{"formula": "ScTaSbP", "sg": "No. 187", "case": "+2.4% uniaxial strain along [0001]", "xc": "GGA-PBE", "theoretical band gap [eV]": 0.0}
{"formula": "PbGe", "sg": "P3m1", "case": "on the lattice of SnGe", "xc": "GGA-PBEsol", "theoretical band gap [eV]": 0.0}
{"formula": "La3GeN3O2", "sg": "No. 42", "xc": "GGA-PBEsol", "theoretical band gap [eV]": 1.9}
{"formula": "zinc-blende CdTe", "sg": "F-43m", "xc": "HSE06+D3(BJ)", "theoretical band gap [eV]": 1.6, "expt.": "band gap = 1.5 eV (zinc blende)"}
{"formula": "ordered Hf0.2Zr0.8N", "sg": "No. 12", "case": "+4.5% shear strain between [010] and [100]", "xc": "r²SCAN", "theoretical band gap [eV]": 0.0}
{"formula": "Pb4SnS3Se2", "sg": "No. 107", "case": "+1% uniaxial strain along [100]", "xc": "LAK", "theoretical band gap [eV]": 0.3}
{"formula": "TaWMo2Se8", "sg": "No. 187", "case": "-1.5% biaxial strain in the (11-20) plane, other dimensions held", "xc": "LDA", "theoretical band gap [eV]": 0.0}
{"formula": "ScNbC2", "sg": "R-3m", "case": "+1% biaxial strain in the (0001) plane", "xc": "r²SCAN", "theoretical band gap [eV]": 0.0}
{"formula": "ordered Sn0.5Si0.5O2", "sg": "No. 65", "xc": "revTPSS", "theoretical band gap [eV]": 2.3}
{"formula": "BiSbTe3", "sg": "R3m", "case": "at 3 GPa", "xc": "HSEsol", "theoretical band gap [eV]": 0.2}
{"formula": "ordered In0.5Ga0.5Sb", "sg": "No. 156", "case": "-3% biaxial strain in the (0001) plane", "xc": "LDA", "theoretical band gap [eV]": 0.0, "expt.": "unstrained In0.5Ga0.5Sb (alloy, F-43m): band gap = 0.34 eV"}
{"formula": "thortveitite-type Mg2As2O7", "sg": "No. 12", "case": "-2% biaxial strain in the (001) plane", "xc": "PBE0@PBE", "theoretical band gap [eV]": 5.8}
{"formula": "CsInO2", "sg": "No. 194", "case": "at 4 GPa", "xc": "GW (G0W0 from PBE)", "theoretical band gap [eV]": 3.6}
{"formula": "NiCuAl", "sg": "No. 216", "xc": "RPBE", "theoretical band gap [eV]": 0.0}
{"formula": "Zn2CdGa2GeO8", "sg": "Cm", "case": "-1.5% uniaxial strain along [010], other dimensions held", "xc": "WC", "theoretical band gap [eV]": 0.6}
{"formula": "ScSi2NbO8", "sg": "No. 119", "xc": "HSE", "theoretical band gap [eV]": 4.4}
{"formula": "ScGaO3", "sg": "No. 12", "xc": "GGA-PBE", "theoretical band gap [eV]": 4.1}
{"formula": "Fe8Co7Ni", "sg": "No. 123", "xc": "r²SCAN", "theoretical band gap [eV]": 0.0}
{"formula": "alpha-MoTe2", "xc": "GW (G0W0 from PBE)", "theoretical band gap [eV]": 1.0, "expt.": "band gap = 0.86 eV (2H, 300 K, near-infrared transmission in diamond anvil cell)"}
{"formula": "Cr3Co3Ir2", "sg": "No. 187", "case": "+0.8% biaxial strain in the (0001) plane", "xc": "LDA", "theoretical band gap [eV]": 0.0}
{"formula": "orthorhombic KNbO3", "case": "+1% uniaxial strain along [100]", "xc": "SCAN", "theoretical band gap [eV]": 2.6}
{"formula": "ordered Al0.5In0.5GaO3", "sg": "No. 146", "xc": "LDA", "theoretical band gap [eV]": 2.7}
{"formula": "Sr2TiBiO6", "sg": "P4/mmm", "xc": "r²SCAN", "theoretical band gap [eV]": 0.0}
{"formula": "GeSb2S4", "case": "two-dimensional crystal", "xc": "PBE0@PBE", "theoretical band gap [eV]": 1.2}